Computed values

Compound & Symmetry & Case & Functional & Result & experimental value \\
\hline
PZT 50/50 & I4mm & - & PBEsol & frequency of the lowest Γ-point optical mode (negative values denote imaginary frequencies) -25.96 cm⁻¹; mean electronic dielectric constant ε$_∞$ 6.875; n$_∞$ (orientational average) 2.622; n$_e$ − n$_o$ -0.061 & PbZr0.5Ti0.5O3 (alloy, P4mm): refractive index 2.54 (film, ellipsometry at 633 nm); PbZr0.5Ti0.5O3 (perovskite, P4mm): electronic permittivity 5.64 (film, spectroscopic ellipsometry) \\
Ag$_2$AlCo & R$\bar{3}$m & - & PET-OMat-S (machine-learned potential) & frequency of the lowest Γ-point optical mode (negative values denote imaginary frequencies) 54.80 cm⁻¹ & - \\
PbSbS2Br & C2/m & -1% uniaxial strain along [100] & PBEsol & frequency of the lowest Γ-point optical mode (negative values denote imaginary frequencies) 19.20 cm⁻¹ & - \\
hcp palladium & P6$_3$/mmc & - & r²SCAN & frequency of the lowest Γ-point optical mode (negative values denote imaginary frequencies) 62.46 cm⁻¹ & - \\
AlSc2N3 & Immm & - & PET-OMat-S (machine-learned potential) & frequency of the lowest Γ-point optical mode (negative values denote imaginary frequencies) 23.88 cm⁻¹ & - \\
Fe$_4$MnNi$_{11}$ & Cm & - & MACE-MPA-0 (machine-learned potential) & frequency of the lowest Γ-point optical mode (negative values denote imaginary frequencies) 76.08 cm⁻¹ & - \\
KS$_2$Sb & R$\bar{3}$m & - & PBE & frequency of the lowest Γ-point optical mode (negative values denote imaginary frequencies) 40.29 cm⁻¹; mean electronic dielectric constant ε$_∞$ 8.367; n$_∞$ (orientational average) 2.893 & - \\
AlInSb$_2$ & P$\bar{4}$m2 & biaxial ε$_∥$ = -1.5%, (001) plane & PBE & frequency of the lowest Γ-point optical mode (negative values denote imaginary frequencies) 59.38 cm⁻¹ & - \\
La2Pd2Bi & P4/mbm & - & PET-MAD-S 1.6 (machine-learned potential) & frequency of the lowest Γ-point optical mode (negative values denote imaginary frequencies) 51.18 cm⁻¹ & - \\
Ca$_2$Cu$_3$O$_6$Sr & Cmmm & - & MACE-MPA-0 (machine-learned potential) & frequency of the lowest Γ-point optical mode (negative values denote imaginary frequencies) 91.13 cm⁻¹ & - \\
AlInN$_4$Sc$_2$ & R3m & - & PET-MAD-S 1.6 (machine-learned potential) & frequency of the lowest Γ-point optical mode (negative values denote imaginary frequencies) 120.7 cm⁻¹ & - \\
AsLaSnZn$_2$ & P4/nmm & - & PET-OMat-S (machine-learned potential) & frequency of the lowest Γ-point optical mode (negative values denote imaginary frequencies) 25.57 cm⁻¹ & - \\